First-principles data

VHfSe3Te in Pm | rev-vdW-DF2 (remark: doubtful) | electron spin polarization in an energy window around E_F 66.10 %
C12H12Br4CuN2 in P-1, +0.8% biaxial strain in the (100) plane | r²SCAN+D3(BJ) | length of lattice vector a 6.725 Å | length of lattice vector b 7.554 Å | cell parameter along the c axis 8.491 Å | volumetric mass density 2.502 g cm⁻³ | average nearest-neighbor distance 1.314 Å | shortest center-to-vertex distance in the Cu coordination polyhedron 2.416 Å [expt.: C12H12Br4CuN2 (P-1): a = 6.244, b = 7.459, c = 9.59 Å (single crystal, 120 K, single-crystal X-ray diffraction, on the paper's own axes)]
monoclinic C2Cl6Se in P21/m, 3 GPa | rev-vdW-DF2 (remark: doubtful) | m_h* (harmonic average over directions) 1.215 mₑ
Cd3SeTe2 in P-3m1 | PET-OMat-S (machine-learned potential) | lowest ω_opt(Γ) (< 0 if imaginary) -33.70 cm^-1
monoclinic Cd3S4Sn in Pm | r²SCAN | strong-absorption onset (α = 10 μm⁻¹) 2.322 eV | reflectance at 589 nm 25.31 % | refractive index at 589 nm 3.001 | Im(ñ) at 589 nm 0.257 | refractive index at 193 nm 2.137 | Im(ñ) at 193 nm 1.642
tetragonal AlV3 in P4/mmm | GGA-PBEsol | electronic density of states near the Fermi level (within about 0.2 eV) 0.898 states/eV per atom | Fermi velocity averaged over the Fermi surface 2.229 10⁵ m/s | ΔE relative to P63/mmc -66.22 meV per atom
Ge2SeTe, atomically thin sheet, under an in-plane biaxial strain of +0.75% | GGA-PBEsol (remark: doubtful) | ionization potential (IP) 4.29 eV
KSrSb in P4/nmm | DD-RSH-CAM | computed E_g 2.01 eV